First-principles data

formula & space group & system & theory & remark & result & lab value \\
\hline
Cu$_{2}$Al$_{2}$Te$_{2}$SeS & P1 & - & PET-MAD-S 1.6 (machine-learned potential) & - & polycrystalline transverse sound velocity 2.377 km s⁻¹; Debye temperature from elastic constants 276.5 K & - \\
CdPb$_{2}$S$_{3}$ & Immm & (001)-plane biaxial strain: +1.6%, cell clamped out of plane & DFT (r2SCAN) & without LO-TO splitting & top zone-centre optical mode 227 cm^-1 & - \\
CdSiN$_{2}$ & I$\bar{4}$2d & at 8 gigapascals & PET-OMAD-S+D3(BJ) (machine-learned potential) & without LO-TO splitting & top zone-centre optical mode 943 cm^-1 & - \\
GaAlO$_{3}$ & R$\bar{3}$ & - & DD-RSH-CAM & - & calculated electronic band gap 7.9 eV & GaAlO3 (alloy, R-3c): band gap = 6.45 eV (film, XPS energy-loss onset) \\